First-principles data

Compound & Symmetry & System & Method & Calculated min. direct gap [eV] & observed \\
\hline
In8P7As & Fmm2 & - & LAK & 1.518 & - \\
SnGeS3Se & P1 & +1.5% (001) biaxial strain & HSE06@PBE & 2.905 & - \\
wurtzite BP & P63mc & at 5 GPa & LDA & 2.735 & BP (F-43m): smallest direct gap 4.25 eV (film, photo- and electroreflectance) \\
germania (GeO2) & Pccn & - & r²SCAN & 3.936 & GeO2 (rutile, P42/mnm): band gap 4.68 eV \\
Au2Rb2I5Cl & Cm & -2% (100) biaxial strain & HSE06@PBE & 0.895 & - \\
ordered In0.25Ga0.75P & P-4m2 & - & SCAN & 1.668 & - \\
Ge5HfN8 & F-43m & - & PBE & 1.424 & - \\
ZrOSe & P213 & - & optB88-vdW & 2.545 & - \\
rubidium hexafluorobismuthate (RbBiF6) & R-3 & - & GW (G₀W₀@PBE) & 6.872 & - \\
8H-zinc sulphide & P63mc & external pressure of 6 GPa & LDA & 2.747 & ZnS (8H, P63mc) at ambient pressure: band gap 3.83 eV \\
SnPbO2 & - & 2D sheet, in-plane ε_xx = ε_yy = +3.2% & PBE0@PBE & 3.870 & - \\
AgRb2Sb & Cmcm & +1.6% (100) biaxial strain & HSE06@PBE & 1.845 & - \\